First-principles data

formula & space group & case & theory & computed E_gap [eV] & measured \\
\hline
Ga5AlP4Sb2 & Cm & - & evGW0@r2SCAN & 0.89 & - \\
MgTiZn & P4/nmm & - & PBEsol+DMFT & 0.00 & - \\
CaLaPdAu & F-43m & (110) slab, 10.2 Å thick film & HSE06 & 0.00 & - \\
ZrCl2Br2 & P2/c & - & RS-DDH & 4.94 & - \\
Ag2Se (silver(I) selenide) & Pnma & - & HLE16 & 0.37 & Ag2Se (P212121): band gap = 0.2 eV (polycrystal) \\
RuSe2 (ruthenium diselenide) & C2/m & 2D form, 2-layer & HSE06+D3 & 1.26 & bulk RuSe2 (Pa-3): band gap = 0.76 eV (single crystal, optical absorption) \\
ZrV2Ru3 & P4/mmm & - & PBEsol & 0.00 & - \\
MgScNi & Cmcm & (001) slab, 9.4 Å thick film & r2SCAN+rVV10 & 0.00 & - \\
Sc3Ru2NiSn3 & - & (10-10)-oriented slab, about 13 Å thick, orientation given in the ordered crystal's axes, with titanium in place of the outermost scandium & HSE06 & 0.00 & - \\
Ag4AlGa & Pmc21 & - & HSE06 & 0.00 & - \\
ZrPtZnIn & F-43m & (110) surface, 9.3 Å film & GAM & 0.00 & - \\
antifluorite dipotassium oxide & - & - & TPSSh & 2.95 & - \\
Ba2Si & Pnma & (010) surface, 13.2 Å film & WC & 0.16 & - \\
Ca2VO4 & Pbam & (010) slab, 4.6 Å thick film & HSEsol & 3.14 & - \\
Ca4GeS5 & I4 & (100) slab, 8.9 Å thick film & r²SCAN & 2.67 & - \\
NaAlPb2O6 & R3 & - & r²SCAN & 1.04 & - \\
AgCuZn2 & I-4m2 & (100) surface, 3.7 Å film & HSE06 & 0.00 & - \\
RuPtP & - & (110)-oriented slab, approx. thickness 8 Å, Ni instead of the outermost Pt & HISS+SOC & 0.00 & - \\
Ba3P2O2Se6 & P-3m1 & - & HSE06 & 2.05 & - \\
La4CoBi2 & I4/mmm & (100) slab, 7.4 Å thick film & HSE06 & 0.00 & - \\
Ta8AgAu3 & P1 & - & r²SCAN & 0.00 & - \\
W3B2 & P4/mbm & (101) surface, 8.4 Å film & HSE06 & 0.00 & - \\
H3CdSI3 & P1 & - & HISS & 3.65 & - \\
CuGeP2 & I-42d & (110) surface, 5.6 Å film & HSE06 & 0.00 & - \\
CaTlSCl & R3m & 2D form, 1-layer slab & HSE06 & 3.62 & - \\
LaPtGe3 & P2/m & (100) slab, 17.0 Å thick film & HISS & 0.00 & - \\
Sr2Ag2In & - & (101)-oriented slab, approximately 9 Å thick, indexed in the unit cell of the ordered structure & HISS & 0.00 & - \\
D011 nickel trialuminide & - & - & PBEsol & 0.00 & band gap = 0 eV (metallic, no gap) \\
Y4Ag2ZnAl & R-3m & (10-10) surface, 4.4 Å film & HSE06 & 0.00 & - \\
Au6Ag5In & Immm & (001) slab, 12.2 Å thick film & HSEsol & 0.00 & - \\
Y3Pd2 & P4/mbm & - & HSE06 & 0.00 & - \\
TiNiSnS3 & P21/m & 2D form, 1-layer slab & r2SCAN+rVV10 & 0.00 & - \\